C8H6F3NO (P-1): theory against experiment

Volume
- calculated, HSE06+D3(BJ): 10.22 Å³/atom
- calculated, PET-OMat-S+D3(BJ) (machine-learned potential): 9.98 Å³/atom
- calculated, r2SCAN+rVV10: 9.47 Å³/atom
- calculated, r2SCAN+D3(BJ)-ATM: 9.794 Å³/atom
- lab: 10.30 Å³/atom (150 K, diffraction)